{"formula": "titanium(III) oxide", "sg": "R-3c, rhombohedral", "case": "(0001) surface, film 4.6 angstroms in thickness", "xc": "DFT-PBE", "work function [eV]": 3.22, "lab value": "Ti2O3 (R-3c): work function 3.9 eV (single crystal, (10-12) face, UHV cleaved)"}
{"formula": "6R-tantalum diselenide", "case": "freestanding sheet, 1L nanosheet", "xc": "PBE+D3(BJ)", "work function [eV]": 4.62, "lab value": "TaSe2 (P63/mmc): work function 5.5 eV (film, 4 layers, in-situ ultraviolet photoemission)"}
{"formula": "HfIr3", "case": "slab cut parallel to the (111) plane, thickness: approx. 9 Å", "xc": "DFT-PBEsol", "work function [eV]": 4.91}
{"formula": "Al2Cu", "sg": "Pmmm", "case": "(110) surface, 6.5 Å film", "xc": "AM05", "work function [eV]": 4.14}
{"formula": "AlCu", "sg": "R-3m", "case": "(10-10) surface, 7.1 Å film", "xc": "PBE+rVV10L", "work function [eV]": 4.32}
{"formula": "NiB", "sg": "Cmcm", "case": "(001) surface, 6.0 Å film", "xc": "DFT-PBE", "work function [eV]": 5.14}
{"formula": "HfVSe4", "sg": "P2/m, monoclinic", "case": "freestanding sheet, 1L nanosheet", "xc": "PBE+D3(BJ)", "work function [eV]": 5.34}
{"formula": "YNi", "case": "slab cut parallel to the (001) plane, about 11 Å thick, with chromium in place of the outermost nickel", "xc": "PW91", "work function [eV]": 2.65}